Calculations on Heusler TiCo2Al [No. 225] with rVV10 yield a DOS within ~0.2 eV of EF of 0.407 states/eV per atom, a mean magnitude of the group velocity on the Fermi surface of 3.346 10⁵ m/s, a degree of spin polarisation around EF of 89.95 % and a largest local magnetic moment (spin contribution) of 0.620 Bohr magnetons. In experiments on TiCo2Al (Fm-3m), the ordered moment is 0.35 μB (for Co).
Calculations on Cs2SeI4 [I4/mmm] with r2SCAN+D3(BJ) yield a low-frequency dielectric constant of 6.9.
With optB88-vdW, we obtain for Sr2ZnIn3 [No. 8] a computed E_gap of 0.00 eV.
Calculations on ordered Mg0.5Zn0.5Se [No. 115] (pressure: 6 GPa) with r2SCAN yield a V/N of 22.4 Å³ per atom.
Calculations on Cu2InGaS4 [I-4] with PET-OMat-S (machine-learned potential) yield an ω_max(Γ) of the simulation cell of 322.9 cm-1 and a mixing energy relative to CuGaS2 and CuInS2 in the I-42d structure of 3.749 meV atom⁻¹.
With optB86b-vdW, we obtain for TiTa4NbC6 [No. 156] a DOS within ~0.4 eV of EF of 0.322 states/eV per atom.
With r2SCAN, we obtain for Mg3CdZn2O6 [P3m1] (remark: without LO-TO splitting) a maximum zone-center phonon frequency (no LO-TO splitting) of 650 cm-1.
With MACE-MPA-0 (machine-learned potential), we obtain for Al4NP2Sb [P-4m2] (+1.6% biaxial strain in the (110) plane, other dimensions held) an energy difference ΔE with respect to the unstrained lattice of 6.487 meV atom⁻¹ and a half-trace of the in-plane stress tensor (compression negative) of 3.262 GPa.